Calculations on Ag7Au2InSn2 [#38] with PBE (remark: doubtful: it includes the strain energy of another functional's geometry) yield a mixing enthalpy with respect to Amm2 Au2Ag7Sn3 and Amm2 Au2Ag7In3 of 4.707 meV atom⁻¹. Calculations on a free-standing 2D crystal of SSeZr [#156] (3 layers thick) with rSCAN (remark: doubtful) yield an EA of 5.3 eV. With r²SCAN, we obtain for a slab model of the (10-10) surface of AlN (with a thickness of about 8 Å) a theoretical band gap of 3.1 eV. With PBEsol, we obtain for a (010)-oriented surface of AgAu2 [#71] (film 6.1 angstroms in thickness) a surface energy σ of 1.2 J/m². In the lab, GaSe (phase not stated) shows an ionisation energy of 5.4 eV. With LDA, we obtain for a free-standing 2D crystal of beta-GaSe (2 layers thick) an IP of 5.6 eV. When In0.5Ga0.5N (alloy, wurtzite, P63mc) is measured, the band gap is 1.75 eV (film, 295 K, optical absorption). With PBE0@PBE, we obtain for a (110)-oriented surface of GaInN2 [#122] (film 6.8 angstroms in thickness) a theoretical band gap of 2.3 eV. Calculations on a (010)-oriented surface of PtSi2Zr [#31] (film 11.5 angstroms in thickness) with MACE-MPA-0 (machine-learned potential) yield a surface energy σ of 1.7 J/m². When MnFeAs (P4/nmm) is measured, the ordered moment is 3.6 μB (for Mn, neutron diffraction). With PBE+rVV10L, we obtain for MnFeAs [P-62m] an electronic density of states near the Fermi level (within about 0.4 eV) of 0.530 states/eV per atom, a spin polarization around the Fermi energy of -32.72 % and a maximum site-projected spin moment of 3.053 Bohr magnetons. In the lab, LaO3Sc (Pnma) shows a volume of 13.31 Å³/atom (diffraction). Calculations on orthorhombic LaO3Sc with SevenNet-0 (machine-learned potential) yield an average volume per atom of 14 A^3/atom. With PBEsol, we obtain for a (100)-oriented surface of MnP-type NiSi [#62] (film 7.6 angstroms in thickness) a surface energy σ of 2.4 J/m². Calculations on the neutral V_{Ge} defect (4-fold site) in Ge3LiSr2 [#58] (48-atom supercell, referenced to the pure elements) with PBEsol yield a defect formation energy of 1.7 eV. With PBEsol, we obtain for LuNbO4 [P21] an electron effective mass of 2.15 mₑ. With PBEsol, we obtain for a (11-20)-oriented surface of GaN2Sc [#156] (film 5.0 angstroms in thickness) a surface energy σ of 1.6 J/m². Calculations on the (11-20) surface of VCoNiSi3 [R3m] (3.8 Å film) with PBE (remark: doubtful: it includes the strain energy of another functional's geometry) yield a surface energy σ of 2.0 J/m². Calculations on Ti6GaAl5 [C2/m] with PBEsol (remark: without LO-TO splitting) yield a highest-frequency Γ mode without LO–TO splitting of 340 cm⁻¹. Calculations on the B_{C} defect (site 2 of 4) in C4NbSi3 [#156] (1-in-16 replacement) with BLYP (remark: doubtful: it includes the strain energy of another functional's geometry) yield a substitution energy of 0.7 eV. With PBEsol, we obtain for a neutral Ti vacancy in half-Heusler TiPtSn [F-43m] (24-atom cell) a net spin magnetisation per cell of 0.000 Bohr magnetons and a maximum site-projected spin moment of 0.000 Bohr magnetons. As measured, Fe (δ, Im-3m) has a mean surface energy of 2.22 J/m² (high temperature, printed temperature unit doubtful). With PBE, we obtain for a (111)-oriented surface of Fe [#225] (film 17.7 angstroms in thickness) (remark: doubtful: it includes the strain energy of another functional's geometry) a surface energy σ of 2.7 J/m². With LDA, we obtain for the (001) surface of Li [Fm-3m] (15.1 Å film) an electronic density of states near the Fermi level (within about 0.2 eV) of 0.444 states/eV per atom. Calculations on tetragonal O3PbTi [#99] with HSE06 yield a theoretical band gap of 3.3 eV. Calculations on the Pb_{In} defect (site 3 of 3) in Al3AsIn3P5 [#156] (1-in-12 replacement) with PBEsol yield a unit cell dimension a of 4.024 Å, a length of lattice vector c of 20.02 Å, an average distance from the dopant site to its 4 nearest neighbors of 2.688 Å and an atomic volume change ΔΩ/Ω0 of 0.676 %. Calculations on Zn substituting for Ga (4-fold site) in Ga3Te4 [Fd-3m] (16.7% Zn) with PBE yield an electronic density of states near the Fermi level (within about 0.4 eV) of 0.267 states/eV per atom. With PBE+D3(BJ), we obtain for the As_{S} defect (site 1 of 5) in Hf2S5Se3Sn2 [#1] (1-in-10 replacement) a theoretical widest DOS gap near the Fermi level EF of 0.202 eV and a theoretical E_gap (HOMO-LUMO) of 0.000 eV. With PBEsol, we obtain for the neutral V_{N} defect (site 2 of 6) in Al4GaInN6 [#156] (36-atom supercell, referenced to the pure elements) a defect formation energy of 5.7 eV. Experimentally, GeMn3 (P63/mmc) has an ordered moment of 2.5 μB (for Mn, roughly, at 100 K, by neutron diffraction, on a powder). With PBE, we obtain for GeMn3 [#194] a maximum site-projected spin moment of 1.621 Bohr magnetons. Calculations on a (10-10)-oriented surface of AgCl2Li [#166] (film 5.4 angstroms in thickness) with HSE03 yield an EA of 3.2 eV. With MS2, we obtain for CoF6K3 [#225] a maximum site-projected spin moment of 0.000 Bohr magnetons. Calculations on a (11-20)-oriented surface of BrKO3 [#160] (film 8.9 angstroms in thickness) with PBEsol+D3 yield an IP of 6.5 eV. Calculations on the P_{Te} defect (site 1 of 4) in Cd3HgTe4 [#160] (1-in-16 replacement) with PBE yield a substitution energy of 1.5 eV. With PBE, we obtain for InGaTeSe [P2/m] an average nearest-neighbor distance around Te (CN = 6) of 2.986 Å and an average nearest-neighbor distance around Se (CN = 6) of 2.986 Å. Experiment gives As2In5P3 (alloy, F-43m) a band gap of 0.93 eV (film, 4 K, photoluminescence). With HSE06, we obtain for a (100)-oriented surface of As2In5P3 [#119] (film 8.4 angstroms in thickness) a theoretical band gap of 1.8 eV. Calculations on a (110)-oriented surface of CoFe2Ni [#123] (film 8.2 angstroms in thickness) with PBEsol (remark: doubtful: it includes the strain energy of another functional's geometry) yield a surface energy σ of 2.3 J/m².